Calculated properties

When Na2TlAsBr6 [R3] is calculated with r2SCAN+rVV10, the mn* parallel to the (001) plane is 1.4 mₑ and the c-axis electron effective mass is 1.2 mₑ.

We ran r2SCAN+U on Sr2Mn2O5 [Cmmm] and found that its average net Bader charge per Sr atom is 1.60 e, its average net Bader charge per Mn atom is 1.72 e and its average net Bader charge per O atom is -1.33 e.

When Y3Zn7Ga4 [C2/m] is calculated with r2SCAN (remark: metallic, and in good metals electrons carry most of the heat), the ratio of bulk to shear moduli (K/G) is 1.50, the longitudinal wave velocity is 4.92 km/s, the shear wave velocity is 2.92 km/s, the average acoustic velocity is 3.23 km/s, the characteristic Debye temperature Θ is 369 K and the κ_min is 0.88 W m-1 K-1.

When Cu2V2O7 [C2/c] is calculated with r2SCAN+U, the principal EFG component Vzz at the Cu site is -8.77 ×10²¹ V/m², the asymmetry parameter η of the Cu EFG tensor is 0.24, the modulus of the copper nuclear quadrupole coupling e²Qq/h is 46.7 MHz, the highest zero-field quadrupole resonance frequency of the Cu nuclei is 23.6 MHz, the principal EFG component Vzz at the V site is -5.04 ×10²¹ V/m² and the asymmetry parameter η of the V EFG tensor is 0.72.

We ran r2SCAN on Pd6AuSb [P4/mmm] and found that its computed band gap with SOC is 0.00 eV.

We ran r2SCAN on ScGa6Al2 [P21/c] and found that its spectral width of the indefinite-permittivity range is 0.00 eV and its ⟨ε2^inter⟩ (800–2500 nm) is 90.

We ran r2SCAN on CaLa2Au3 [Cmmm] and found that its spectral width of the indefinite-permittivity range is 0.00 eV and its ⟨ε2^inter⟩ (800–2500 nm) is 29.

When Ca3YRhO6 [R-3c] is calculated with r2SCAN, the E_form is -2.83 eV atom⁻¹.

Measurements on HgO2 (Pbca) find a volume of 14.62 Å³/atom (diffraction). When HgO2 [C2/m] is calculated with r2SCAN+rVV10, the V/N is 14.2 Å³/atom.

We ran r2SCAN on Ti5CoGa4 [P4/mmm] and found that its log-log slope of magnetic moment versus volume is 3.69 and its bulk modulus −V(∂P/∂V) is 127 GPa.

We ran r2SCAN on Sc4BiSbN [Cmcm] and found that its plasma energy is 2.74 eV, its root mean square (RMS) electron velocity on the Fermi surface is 2.96 ×10⁵ m/s, its electrical resistivity times electron MFP is 21.6 ×10⁻¹⁶ Ω m², its plasma frequency along the direction where it is lowest is 2.08 eV, its largest intraband plasma frequency is 3.05 eV and its product of bulk resistivity and mean free path (ρ0λ) along the optimal axis is 18.2 ×10⁻¹⁶ Ω m².

We ran r2SCAN on Sc4GaSnN [Cmcm] and found that its ρλ figure of merit along the worst transport axis is 196 ×10⁻¹⁶ Ω m².

When Ti5Rh6Ga [Immm] is calculated with r2SCAN, the net magnetic moment μ is 0.00 μ_B/atom.

We ran r2SCAN+rVV10 on ScPaI6 [C2/m] and found that its hole density-of-states effective mass is 6.2 mₑ, its VB effective density of states at 300 K is 3.9e+20 cm^-3 and its E(VB) − E(VB−1) in the spin channel of the valence-band maximum is 0.29 eV.

We ran r2SCAN on La2Ir5B4 [Fmmm] and found that its DOS at EF with SOC is 0.28 per eV per atom and its cohesive energy including spin-orbit coupling is 6.64 eV atom⁻¹.

When Mg3MnO4 [Pmmm] is calculated with HSE06, the computed direct band gap is 4.24 eV.

When SrPt3Ge [I4mm] is calculated with r2SCAN, the ⟨ε2^inter⟩ (800–2500 nm) is 39.

We ran HSE06 on TlMnBr2F [P4/mmm] and found that its computed direct band gap is 2.80 eV and its computed band gap with SOC is 2.47 eV.

We ran r2SCAN+rVV10 on Sr4AlSb4 [P42/nmc] and found that its bare Drude plasma energy is 1.70 eV, its minimum unscreened plasma energy over polarizations is 1.59 eV, its ħω of the lowest plasmon is 12.14 eV, its solar absorptance of an opaque sample is 71 %, its T_vis of a 10 nm film is 54 % and its spectral width of the indefinite-permittivity range is 0.00 eV.

We ran r2SCAN+rVV10 shifted to the HSE06 gap on CsNpSe2F [P21/m] and found that its RI (long-wavelength limit) is 2.13, its electronic dielectric constant is 4.52, its refractive index at 589 nm is 2.30, its long-wavelength birefringence is 0.359, its birefringence at a wavelength of 589 nm is 0.523 and its direct absorption edge (α = 1 μm⁻¹) is 2.47 eV.

We ran r2SCAN+rVV10 on LiCmTe2 [R-3m] and found that its electron effective mass for density of states calculations is 0.71 mₑ, its effective density of states at the conduction band edge at 300 K is 1.5e+19 cm^-3, its energy offset of the next same-spin conduction band is 0.47 eV, its effective mass of holes is 0.70 mₑ, its hole density-of-states effective mass is 1.7 mₑ and its VB effective density of states at 300 K is 5.8e+19 cm^-3.

When AuInS2 [Pccm] is calculated with r2SCAN+rVV10 shifted to the HSE06 gap, the computed onset energy in excess of the band gap Eg is 0.62 eV, the direct absorption edge (α = 10 μm⁻¹) is 3.38 eV, the α_direct at λ = 589 nm is 0.00 per μm and the ideal PCE at 0.5 μm absorber thickness (direct transitions only) is 6.4 %.

We ran r2SCAN on Y2ReO5 [I4/m] and found that its energy above the hull (EAH) is 13 meV/atom, its cohesive energy is 6.82 eV atom⁻¹, its volumetric mass density is 7.04 g cm⁻³ and its energy of formation including the spin-orbit interaction is -3.064 eV atom⁻¹.

We ran r2SCAN on Sc4AgS2 [Cmcm] and found that its spectral width of the indefinite-permittivity range is 0.00 eV and its ⟨ε2^inter⟩ (800–2500 nm) is 29.